Sc3SiC (Pm-3m) by r2SCAN meta-GGA -> volume 17.3 Å³/atom
GeSi4C5 (Cm) by DFT (PBEsol) -> volume 11.0 Å³/atom
NaSbSe2 (R-3m), -1.5% biaxial strain in the (11-20) plane by DFT (PBEsol) -> lowest optical phonon at the zone centre (negative if imaginary) 74.14 cm⁻¹
CuGa3Sb2Se2 (P-4m2) by DFT (PBEsol) -> volume 25.0 Å³/atom
sodium aluminum hafnium oxide (NaAlHf2O6) (R3) by GW (G0W0 from HSE06) -> calculated band gap 7.63 eV
SrY2F8 (C2/m), -0.5% uniaxial strain along [001] by DFT (PBEsol) -> lowest optical phonon at the zone centre (negative if imaginary) -26.53 cm⁻¹, mean electronic relative permittivity 2.572, long-wavelength refractive index (mean over directions) 1.604
cesium rubidium calcium chloride (CsRbCaCl4) (I4mm), +2.4% isotropic strain within the (001) plane by r2SCANh+SOC -> calculated band gap 6.25 eV
Cu-Ag-In compound Cu3AgIn (Cm), under an applied pressure of 5 GPa by DFT (PBEsol) (remark: without LO-TO splitting) -> highest zone-center phonon 217 cm-1
barium zirconium oxide (BaZrO3) (I4/mcm), under +3% shear between [110] and [001] by r2SCAN+D3(BJ)-ATM (remark: without LO-TO splitting) -> highest zone-center phonon 803 cm-1 [expt.: unstrained BaZrO3 (cubic perovskite, Pm-3m): highest zone-centre phonon = 516 cm⁻¹ (single crystal, infrared reflectivity with Kramers-Kronig analysis)]
Ta2AsP (Imm2) by SevenNet-0 (machine-learned potential) -> lowest optical phonon at the zone centre (negative if imaginary) 94.40 cm⁻¹
Rh-Pt-Zn compound RhPt2Zn3 (P4/mmm) by HSE06 hybrid DFT -> density of states within about 0.2 eV of the Fermi level 0.145 states/eV per atom
La2PdIrIn4 (Amm2) by DFT (PBEsol) -> lowest optical phonon at the zone centre (negative if imaginary) 63.61 cm⁻¹
Ag2GaBO4 (I-4) by HSE06 hybrid DFT -> volume 11.3 Å³/atom
Zr3Ti3Ge2P (P-62m) by HSE06 hybrid DFT -> calculated band gap 0.00 eV
MgAgZn2 (I4/mmm) by HSE06 hybrid DFT -> elastic constant C13 59.67 GPa, elastic constant C33 75.65 GPa, elastic constant C44 42.60 GPa, Poisson's ratio (Hill average) 0.353, longitudinal speed of sound in a polycrystal 3.814 km/s, transverse speed of sound in a polycrystal 1.819 km/s
HfGeS (P4/nmm) by DFT (PBEsol) -> density 9.300 g/cm³, mean distance to the nearest neighbour 2.622 Å, lattice constant a 3.584 Å, lattice constant c 7.874 Å, mean distance from the S site to its 5 nearest neighbours 2.674 Å [expt.: density = 9.09 g/cm³ (tetragonal, X-ray density), a = 3.61, c = 7.94 Å (diffraction)]
Zr-Mo-Au compound Zr2MoAu (P4/mmm), under +1.5% shear between [100] and [001] by DFT (PBEsol) -> density of states within about 0.2 eV of the Fermi level 0.781 states/eV per atom, mean Fermi velocity 3.936 10⁵ m/s, energy relative to the unstrained cell 0.452 meV/atom, shear stress 0.551 GPa
magnesium lead tin sulfide (Mg2PbSnS4) (P2/m) by DFT (PBEsol) -> volume 21.2 Å³/atom
ordered Ba0.5Ca0.5InAs0.5P0.5 (C2/m) by evGW0@r2SCAN -> calculated smallest direct gap 0.646 eV
W-In compound W3In (Pm-3n) by HSE12s -> bulk modulus 266 GPa
Sc-Zr-Cu compound ScZrCu2 (P4mm) by r2SCAN+SOC -> calculated band gap 0.00 eV
cesium vanadium iodide (CsVI6) (C2/m) by PBEsol+SOC -> largest spin moment on one atom 1.329 μB, largest orbital moment on one atom, in size 0.011 μB
strontium lanthanum cobalt nitride (SrLaCo2N2) (P-4m2) by HSE06 hybrid DFT (remark: doubtful: a missing or small moment may come from starting with too little spin, or none; without LO-TO splitting) -> highest zone-center phonon 757 cm-1
lanthanum aluminum telluride (La2Al2Te) (R-3m) by DFT-LDA -> calculated band gap 0.00 eV